First-principles data

We ran DFT (PBEsol) on orthorhombic CaYb (Pmmn) (uniaxial [100] strain of -0.75%) and found that its lattice constant a is 3.765 Å, its lattice constant b is 5.438 Å, its lattice constant c is 15.16 Å, its density is 4.560 g/cm³, its mean distance to the nearest neighbour is 3.757 Å and its shortest distance from Ca to its first shell of neighbours is 3.765 Å.
We ran DFT (PBEsol) on ZrTa2C3 (C2/m) (+1.5% biaxial strain in the (001) plane) and found that its lattice constant a is 16.80 Å, its lattice constant b is 3.238 Å, its lattice constant c is 5.481 Å, its density is 11.58 g/cm³, its mean distance to the nearest neighbour is 2.250 Å and its shortest distance from Ta to its first shell of neighbours is 2.228 Å.
We ran DFT (PBE) on orthorhombic Sr2ZnS3 (Pnma) ((001) in-plane biaxial strain of -2.4%) and found that its lattice constant a is 8.331 Å, its lattice constant b is 3.996 Å, its lattice constant c is 16.86 Å, its density is 3.986 g/cm³, its mean distance to the nearest neighbour is 2.556 Å and its shortest distance from S to its first shell of neighbours is 2.339 Å. Measurements on Sr2ZnS3 (Pnma) find a = 8.458, b = 4.069, c = 16.401 Å (powder, on the paper's own axes).
We ran DFT (PBEsol) on trigonal Zn2SSe (P3m1) (at p = 1 GPa) and found that its lattice constant a is 3.863 Å, its lattice constant c is 6.353 Å, its density is 4.891 g/cm³, its mean distance to the nearest neighbour is 2.341 Å, its shortest distance from Zn to its first shell of neighbours is 2.310 Å and its longest distance from Zn to its first shell of neighbours is 2.434 Å.
When Lu2Co3Al5 (Ibam) is calculated with DFT (PBE), the lattice constant a is 9.487 Å, the lattice constant b is 12.50 Å and the lattice constant c is 5.407 Å.
We ran DFT (PBEsol) on rhombohedral Al2NP (R3m) (uniaxial [1-100] strain of +2%) and found that its lattice constant a is 3.492 Å, its lattice constant c is 17.38 Å, its density is 2.722 g/cm³, its mean distance to the nearest neighbour is 2.027 Å, its shortest distance from N to its first shell of neighbours is 1.900 Å and its longest distance from N to its first shell of neighbours is 2.094 Å.
We ran DFT (PBE) on tetragonal Mn3PtNi8 (P4/mmm) and found that its lattice constant a is 3.630 Å, its lattice constant c is 10.77 Å, its density is 9.704 g/cm³, its mean distance to the nearest neighbour is 2.527 Å, its shortest distance from Ni to its first shell of neighbours is 2.519 Å and its longest distance from Ni to its first shell of neighbours is 2.621 Å.
We ran DFT (PBEsol) on tetragonal Fe6PtAu (P4/mmm) (uniaxial [110] strain of +0.75%) and found that its lattice constant a is 3.714 Å, its lattice constant c is 7.329 Å, its density is 11.94 g/cm³, its mean distance to the nearest neighbour is 2.597 Å, its shortest distance from Au to its first shell of neighbours is 2.618 Å and its longest distance from Au to its first shell of neighbours is 2.634 Å.
We ran DFT (PBE) on Ti4CN3 (C2/m) (+1% biaxial strain in the (010) plane) and found that its lattice constant a is 10.12 Å, its lattice constant b is 3.000 Å, its lattice constant c is 5.278 Å, its density is 5.167 g/cm³, its mean distance to the nearest neighbour is 2.132 Å and its shortest distance from Ti to its first shell of neighbours is 2.130 Å.
When wurtzite ZnSe (P63mc) (+3% biaxial strain in the (0001) plane) is calculated with DFT (PBEsol), the lattice constant a is 4.099 Å, the lattice constant c is 6.423 Å, the density is 5.129 g/cm³, the mean distance to the nearest neighbour is 2.454 Å, the shortest distance from Zn to its first shell of neighbours is 2.454 Å and the longest distance from Zn to its first shell of neighbours is 2.485 Å. Experimentally, unstrained ZnSe (wurtzite, P63mc) has a = 4.01, c = 6.54 Å and a density of 5.28 g/cm³.
We ran DFT (PBEsol) on rhombohedral Si2VMo2N5 (R3m) and found that its lattice constant a is 2.756 Å, its lattice constant c is 39.85 Å, its density is 7.016 g/cm³, its mean distance to the nearest neighbour is 1.976 Å, its shortest distance from V to its first shell of neighbours is 2.053 Å and its longest distance from V to its first shell of neighbours is 2.222 Å.
When ZnGaAlO4 (Imma) (-0.5% biaxial strain in the (001) plane) is calculated with DFT (PBEsol), the lattice constant a is 5.746 Å, the lattice constant b is 5.819 Å, the lattice constant c is 8.290 Å, the density is 5.417 g/cm³, the mean distance to the nearest neighbour is 1.936 Å and the shortest distance from Ga to its first shell of neighbours is 1.977 Å.